Calculated properties

Crystal & Space group & Case & Theory & Atomic volume [Å³/atom] & lab value \\
\hline
Al$_{3}$AsSb$_{2}$ & P3m1 & biaxial ε$_{∥}$ = -2%, (10$\bar{1}$0) plane & revTPSS & 27 & - \\
tetragonal pentatantalum trisilicide & - & biaxial ε$_{∥}$ = -0.5%, (001) plane & LDA & 15 & unstrained Ta5Si3 (I4/mcm): volume 15.44 Å³/atom (diffraction) \\